- intermetallic Cs$_2$Pt (Pn-3m): r2SCAN+rVV10 average volume per atom 62.0 Å3/atom
- beta-Mg$_3$As$_2$: r2SCAN+rVV10 average volume per atom 21.0 Å3/atom [lab value: Mg3As2 (Pn-3m): volume 22.70 Å³/atom (diffraction)]
- In$_2$Te$_3$Se$_2$ (Cm): r2SCAN+rVV10 average volume per atom 31.6 Å3/atom
- Bi$_2$PTeI (R3m): rev-vdW-DF2 average volume per atom 32.4 Å3/atom